Calculated properties

## In2S3 [R-3m], (0001) in-plane biaxial strain of -0.75%
DFT-LDA results
volume: 21.1 Å³/atom
experimental value: unstrained In2S3 (R-3c): volume = 21.83 Å³/atom (diffraction)

## ordered Ge0.375Si0.625 [Amm2]
DFT (PBEsol) results
remark: doubtful: the gap is so narrow that the bands may be inverted
mean electron mass: 0.34 m_e

## Cs2AgSbI6 [P4/mmm], biaxially strained by +3.6% in the (100) plane, cell otherwise fixed
SevenNet-l3i5 (machine-learned potential) results
energy relative to the unstrained cell: 13.28 meV/atom
mean in-plane stress, positive in tension: 1.145 GPa

## W2MoO9 [Cmmm], (001) in-plane biaxial strain of +1.6%
DFT (PBEsol) results
remark: doubtful: the gap is so narrow that the bands may be inverted
hole mass (harmonic mean over directions): 1.885 m_e

## Mg3Na2P2S [P4/mmm], (001) in-plane biaxial strain of -1.6%
DFT (PBEsol) results
remark: without LO-TO splitting
top optical phonon: 389 cm-1

## CdZn2Te3 [P3m1], [1-100] axis strained uniaxially by +1%
DFT (PBE) results
volume: 31.8 Å³/atom

## NdOCl [P4/nmm], in the unit cell of NdOBr
DFT (PBEsol) results
density of states within about 0.2 eV of the Fermi level: 1.904 states/eV per atom
spin polarisation near the Fermi level: 100 %
largest spin moment on one atom: 2.864 μB

## Nb2Ti6Si7Ge [Pmmm], at 4 GPa
DFT (r2SCAN) results
density of states within about 0.4 eV of the Fermi level: 0.538 states/eV per atom